How well do first-principles methods describe As2S3O12 (P21/c)?

Volume. Calculations give 13.62 Å³/atom with r2SCAN+rVV10 and 13.8 Å³/atom with HSE06+D3. Experiment gives 14.04 Å³/atom (diffraction).